AgAlS2 in P-4m2 / DD-r2SCANH with spin-orbit coupling / calculated band gap 3.3 eV; vs measured: AgAlS2 (I-42d): band gap = 3.13 eV (single crystal, room-temperature gap)
NaZn$_{4}$AsTe$_{3}$ in P6$_{3}$mc, no. 186 / DD-r2SCANH with spin-orbit coupling / calculated band gap 2.1 eV
thallous perrhenate (TlReO$_{4}$) in Pnma, no. 62 / hybrid DFT (HSE06) / calculated band gap 4.7 eV
Ca2HfO4 in Pbam / an optimally tuned hybrid with spin-orbit coupling / calculated band gap 6.5 eV
sodium hexafluorophosphate (NaPF$_{6}$) in R$\bar{3}$, no. 148 / hybrid DFT (HSE06) / calculated band gap 10.1 eV
Bi1 K1 P2 S6 in Pc / r2SCAN+rVV10 / calculated band gap 1.8 eV; vs measured: Bi1 K1 P2 S6 (P21): band gap = 2.3 eV (powder, 295 K, UV-vis diffuse reflectance)
stannite Cu$_{2}$CdSiTe$_{4}$ / hybrid DFT (HSE06) / calculated band gap 1.3 eV
rubidium titanium nitride (RbTi$_{2}$N$_{3}$) in P$\bar{3}$m1, no. 164 / DFT (PBEsol) / calculated band gap 0.8 eV
KTe in P63/mmc / hybrid DFT (HSE06) / calculated band gap 1.5 eV
HfTaTc intermetallic in I4mm, no. 107 / DFT (r2SCAN) / calculated band gap 0.0 eV
lithium beryllium silicide (Li$_{6}$BeSi$_{2}$) in P3m1, no. 156 / DFT (r2SCAN) / calculated band gap 0.0 eV
K$_{3}$PdC$_{2}$F in P4/mmm, no. 123 / hybrid DFT (HSE06) / calculated band gap 1.9 eV